Calculations on HfZr3S8 (space group Cmmm) with PBEsol yield an atomic volume of 19.4 Å^3/atom. With PBE, we obtain for bcc titanium an atomic volume of 17.2 Å^3/atom. When it is measured, the volume is 17.68 Å³/atom (298 K, diffraction). Calculations on Zr₃TiZn₈ intermetallic (space group R3m) (uniaxial [0001] strain of +1.5%) with PBEsol yield an atomic volume of 15.7 Å^3/atom. With PBEsol, we obtain for CeZrNi₄ intermetallic (space group F4̄3m) ((001) biaxial strain, ε = -2%) an atomic volume of 13.9 Å^3/atom. With CHGNet 0.3.0 (machine-learned potential), we obtain for rock-salt SnS (space group Fm-3m) an atomic volume of 25.1 Å^3/atom. As measured, it has a volume of 24.39 Å³/atom (diffraction). Calculations on the manganese iron tin germanide MnFe₅Sn₂Ge₂ (space group Cm) (uniaxial [100] strain of +1%) with MACE-MPA-0 (machine-learned potential) yield an atomic volume of 15.2 Å^3/atom. Calculations on Pt₅Al₃ intermetallic (space group Pbam) ((001) biaxial strain, ε = -2.4%) with PBEsol yield an atomic volume of 14.1 Å^3/atom. With PBEsol, we obtain for AuBiTe₂O₈ (space group P2) (remark: doubtful: the cell's symmetry or starting geometry may have kept it from a lower structure) an atomic volume of 15.1 Å^3/atom. Calculations on B2 AlNi with PBEsol yield an atomic volume of 11.7 Å^3/atom. In experiments on it, the volume is 11.96 Å³/atom (diffraction). Calculations on trigonal tellurium (space group P3₂21) (uniaxial [11̄00] strain of -1.5%) with PET-OMat-S+D3(BJ) (machine-learned potential) yield an atomic volume of 32.6 Å^3/atom. Experimentally, unstrained Te (P3121) has a volume of 34.00 Å³/atom (diffraction). With r2SCAN+rVV10, we obtain for the barium bismuth niobium oxide Ba₂BiNbO₆ (space group Amm2) an atomic volume of 16.6 Å^3/atom. With LDA, we obtain for AlBN₂ (space group P6̄2m) an atomic volume of 10.6 Å^3/atom. With PBEsol, we obtain for TaSi₄C₅ (space group P3m1) ((0001) biaxial strain, ε = +1.5%) an atomic volume of 11.4 Å^3/atom. Calculations on W3MoS8 (space group Imm2) (-2% uniaxial strain along [100]) with MACE-MPA-0+D3(BJ) (machine-learned potential) yield an atomic volume of 17.8 Å^3/atom. With MS2, we obtain for zinc-blende HgSe (space group F-43m) an atomic volume of 29.3 Å^3/atom. As measured, it has a volume of 27.98 Å³/atom (diffraction). Calculations on the potassium cadmium antimonide KCdSb (space group P4/nmm) (uniaxial [110] strain of +1.5%) with r²SCAN yield an atomic volume of 32.4 Å^3/atom. Calculations on Ga₃AlN₃P (space group P3m1) with MACE-MPA-0 (machine-learned potential) yield an atomic volume of 13.3 Å^3/atom. Calculations on L21 ZrCu₂Al with PBE yield an atomic volume of 15.3 Å^3/atom. Calculations on PbGe₄Se₂Te₃ (space group I4mm) with LDA yield an atomic volume of 26.2 Å^3/atom. With LDA, we obtain for cubic lanthanum aluminate an atomic volume of 10.5 Å^3/atom. As measured, it has a volume of 11.11 Å³/atom (diffraction). Calculations on the scandium yttrium aluminum nitride Sc₂YAlN₄ (space group Pmmm) (at a pressure of 5 GPa) with PET-MAD-S 1.6 (machine-learned potential) yield an atomic volume of 11.2 Å^3/atom. With PBE+U, we obtain for the scandium iron oxide ScFe₂O₄ (space group I4₁/a) an atomic volume of 10.8 Å^3/atom. Calculations on Ti₃V₃C₂N₄ (space group C2/m) ((001) biaxial strain, ε = -1.2%) with PBE yield an atomic volume of 9.2 Å^3/atom. Calculations on ZnSnN₂ (zinc tin nitride) (space group P4̄m2) with PBE yield an atomic volume of 13.9 Å^3/atom. With PET-OMat-S (machine-learned potential), we obtain for the cesium bismuth oxide CsBiO₃ (space group Pm3̄m) (uniaxial [001] strain of -2.4%) an atomic volume of 17.0 Å^3/atom. Calculations on cubic vanadium carbide with SevenNet-l3i5 (machine-learned potential) yield an atomic volume of 9.0 Å^3/atom. Experimentally, it has a volume of 9.14 Å³/atom (diffraction). Calculations on wurtzite boron nitride ((112̄0) biaxial strain, ε = -0.8%) with vdW-DF-cx yield an atomic volume of 5.9 Å^3/atom. In experiments on unstrained BN (F-43m), the volume is 5.91 Å³/atom (diffraction). With PET-MAD-S 1.6 (machine-learned potential), we obtain for the lithium iron phosphide LiFeP (space group P4/nmm) (uniaxial [001] strain of -1.5%) an atomic volume of 13.0 Å^3/atom. With PBEsol, we obtain for the tungsten molybdenum silicide WMo₂Si₆ (space group C222) (uniaxial [010] strain of +0.8%) an atomic volume of 13.4 Å^3/atom. With PET-MAD-S 1.6 (machine-learned potential), we obtain for the niobium molybdenum nitride NbMoN₂ (space group P3̄m1) ((101̄0) biaxial strain, ε = -1.2%) an atomic volume of 10.3 Å^3/atom. Calculations on Bi2Sb2Se3Te3 (space group R3m) (+2% uniaxial strain along [11-20]) with PBE+D3(BJ) yield an atomic volume of 30.0 Å^3/atom. With PBE, we obtain for rock salt europium monoxide (uniaxial [111] strain of +1%) an atomic volume of 16.2 Å^3/atom. As measured, unstrained EuO (Fm-3m) has a volume of 17.01 Å³/atom (diffraction).